DFT results

Within r2SCAN meta-GGA, tetragonal LaPtIn$_{3}$ (I4mm) (+2% biaxial strain in (001), no Poisson relaxation) is found to have a D(E) averaged from about 0.2 eV below to about 0.2 eV above E$_{F}$ of 0.466 states/eV per atom, a total energy per atom referenced to zero strain of 8.685 meV per atom and a half-trace of the in-plane stress tensor (compression negative) of 2.674 GPa.

Within HSE06 hybrid DFT, rhombohedral Ca$_{2}$LaBiO$_{6}$ (R$\bar{3}$) is found to have a lowest Γ-point phonon frequency excluding acoustic modes (imaginary reported as negative) of 127.9 cm-1.

Within r2SCAN meta-GGA, rhombohedral Ga$_{2}$NP (R3m) is found to have a unit-cell edge length a of 3.524 Å, a c-axis length of 34.77 Å, a density ρ of 4.914 g/cm3 and a nearest-neighbor distance averaged over all atoms of 2.081 Å.

LiIrSe2 (No. 164) was studied in MACE-MPA-0 (machine-learned potential), where its C$_{44}$ equals 17.42 GPa, its Poisson's ratio (Hill) equals 0.266, its longitudinal acoustic velocity (polycrystalline average) equals 3.140 km s⁻¹, its polycrystalline shear wave velocity equals 1.772 km s⁻¹ and its Debye temperature derived from elastic moduli equals 220.6 K.

monoclinic TiSe$_{2}$Br$_{2}$ (C2/m) was studied in evGW@r2SCAN, where its calculated E$_{g}$^dir equals 2.514 eV.

Within PET-OMAD-S (machine-learned potential), orthorhombic CaMg$_{3}$AsSe$_{2}$Cl (Immm) is found to have a volume of 21.7 A^3/atom.

Within r2SCAN meta-GGA, MgZn4SeTe4 (R3m) (remark: doubtful) is found to have an average electronic part of the relative permittivity of 7.002 and a zero-frequency electronic refractive index (directional average) of 2.646.

ZrFeRhGa (F-43m) (-0.75% biaxial strain in the (001) plane) was studied in DFT (PBEsol), where its volume equals 14.2 A^3/atom.

orthorhombic MgZn$_{2}$SSe$_{2}$ (Imm2) was studied in r2SCAN meta-GGA, where its volume equals 22.7 A^3/atom.

Experiment gives KCu3S2 (C2/m) a band gap of 1.46 eV (powder, UV-vis absorption). Within DSH, KCu3S2 (P-3m1) is found to have a calculated E$_{g}$^dir of 3.697 eV.

Within PET-MAD-S 1.6+D3(BJ) (machine-learned potential), triclinic BiSbP$_{2}$S$_{2}$ (P1) is found to have a highest Γ-point phonon frequency of the simulation cell of 458.7 cm-1 and a ΔE$_{mix}$ vs. P1 SbPS and P1 BiPS of -2.865 meV per atom.

Within PBEsol+DMFT, cubic Sc$_{2}$RuIr (Fm$\bar{3}$m) is found to have a maximum long-time d-shell magnetic moment in the paramagnetic phase of 0.016 Bohr magnetons, a maximum equal-time d-shell moment of 1.417 Bohr magnetons and a quasiparticle mass renormalization of 1.038.